Calculated properties

At the GGA-PBE level, Ba2TiPbO6 (barium titanium lead oxide) (#225) shows a min. optical phonon freq. at Γ (imag. as negative) of 35.15 1/cm.

At the GGA-PBE level, intermetallic HfTaNi6 (#187) shows an electronic density of states near the Fermi level (within about 0.2 eV) of 0.471 states/eV per atom.

At the LDA level, LiAlSe2 (lithium aluminum selenide) (#166) shows an elastic Debye temperature θD of 386.6 K.

According to SevenNet-0 (machine-learned potential), Sn5Si3 (P1) (-1.6% biaxial strain in the (001) plane) has an E_strained − E_unstrained of 2.585 meV/atom and an average in-plane stress (tensile positive) of -0.934 GPa.

At the GW (G0W0 from PBEsol) level, InTe (indium monotelluride) (#187) shows a theoretical Eg (direct) of 0.649 eV. Measurements on InTe (tetragonal TlSe-type, I4/mcm) find a band gap of 0.4 eV (77 K, scanning tunnelling spectroscopy).

According to HSE06@PBE, Cd2HgS2Se (#156) (at a pressure of 1 GPa) has a theoretical Eg (direct) of 0.978 eV.

At the SCAN level, intermetallic NbW2Mo (#12) (C2/m ordered phase, 67% dissimilar pairs) shows an electronic density of states near the Fermi level (within about 0.4 eV) of 0.412 states/eV per atom.

According to PET-OMat-S (machine-learned potential), Pt6GeSi2 (#174) (+3% (0001) biaxial strain) has an E_strained − E_unstrained of 16.82 meV/atom and an average in-plane stress (tensile positive) of 4.848 GPa.